Calculated properties

2H-MoTe2, external pressure of 1.5 GPa
functional: DFT (PBEsol)
mean electron mass: 0.45 m_e

ReW3V4Zr4 (C2/m, no. 12)
functional: AM05
density of states within about 0.4 eV of the Fermi level: 0.923 states/eV per atom

Ta2Si (I4/mcm, no. 140), +3% equibiaxial strain in (100), other strain components zero
functional: DFT (PBE)
density of states within about 0.2 eV of the Fermi level: 0.565 states/eV per atom

Zn2KBO3Cl2 (R32, no. 155), -0.8% biaxial strain parallel to (0001)
functional: DFT (PBEsol)
lattice constant a: 4.915 Å
lattice constant c: 26.10 Å
density: 2.733 g/cm³
mean distance to the nearest neighbour: 1.888 Å
shortest distance from O to its first shell of neighbours: 1.374 Å
longest distance from O to its first shell of neighbours: 1.374 Å
observed: unstrained Zn2KBO3Cl2 (R32): a = 4.962, c = 26.386 Å (293 K, X-ray diffraction)

Co7Mn (P4/mmm, no. 123)
functional: DFT (PBEsol)
volume: 10.7 Å³/atom

ZrHfSe4 (P-4m2, no. 115), external pressure of 3 GPa
functional: PET-OMAD-S (machine-learned potential)
lowest optical phonon at the zone centre (negative if imaginary): -44.58 cm⁻¹

MnTiS4 (P2_1/c, no. 14)
functional: MACE-MPA-0 (machine-learned potential)
energy of formation: -0.66 eV/atom

InSc2N3 (P-3m1, no. 164), in the unit cell of Sc2GaN3
functional: DFT (PBEsol)
static permittivity: 31.6

V2CSi (Pmmn, no. 59), external pressure of 3 GPa
functional: DFT-LDA
density of states within about 0.2 eV of the Fermi level: 0.742 states/eV per atom

sinoite (Si2N2O)
functional: LAK
calculated smallest direct gap: 5.466 eV

SnZrBa2O6 (P4/mmm, no. 123)
functional: RPBE
mean electron mass: 0.38 m_e

LaLuTa2O8 (C2), +1% biaxial strain in the (001) plane
functional: DFT (PBE)
hole mass (harmonic mean over directions): 1.944 m_e
energy relative to the unstrained cell: 1.299 meV/atom
mean in-plane stress, positive in tension: 1.775 GPa

L21 Ni2MnSi
functional: MACE-MPA-0 (machine-learned potential)
volume: 11.6 Å³/atom

KRbAs2F12 (P-1, no. 2), -0.8% biaxial strain parallel to (001)
functional: HSE06@PBE
calculated smallest direct gap: 7.799 eV

Cd2Li2NP (R3m, no. 160)
functional: DFT (PBEsol)
lattice constant a: 4.060 Å
lattice constant c: 19.41 Å
density: 5.100 g/cm³
mean distance to the nearest neighbour: 2.328 Å

Nb3RuO8 (R-3, no. 148)
functional: SevenNet-0 (machine-learned potential)
energy of formation: -2.05 eV/atom

NiAuZn2Ge2 (R3m)
functional: PET-OMat-S (machine-learned potential)
volume: 17.2 Å³/atom

GaInScN3 (Imm2, no. 44)
functional: optB88-vdW
remark: without LO-TO splitting
top optical phonon: 613 cm-1

monoclinic NaOH, +2.25% biaxial strain parallel to (010)
functional: PW91
calculated band gap: 3.01 eV

cubic Laves phase Al2Lu (Fd-3m, no. 227), -0.75% biaxial strain parallel to (001)
functional: DFT (PBE)
density: 6.590 g/cm³
mean distance to the nearest neighbour: 2.880 Å
shortest distance from Lu to its first shell of neighbours: 3.196 Å
longest distance from Lu to its first shell of neighbours: 3.346 Å
strain normal to the (001) plane: 0.322 %
observed: unstrained Al2Lu (Fd-3m): density 6.552 g/cm³ (X-ray density)

Zr2HF (P-4m2), at 6 GPa
functional: DFT (PBE)
remark: doubtful
lattice constant c: 5.438 Å

GeZn2O3 (Cm, no. 8)
functional: DFT (PBEsol)
mean electron mass: 0.46 m_e

Al2TeSe (P6_3mc, no. 186)
functional: r²SCAN+D3(BJ)
elastic constant C13: 8.18 GPa
elastic constant C33: 31.06 GPa
elastic constant C44: 7.43 GPa
Poisson's ratio (Hill average): 0.248

EuPbTe2 (R-3m)
functional: DFT (PBE)
lattice constant a: 4.647 Å
lattice constant c: 22.85 Å
density: 7.159 g/cm³
mean distance to the nearest neighbour: 3.285 Å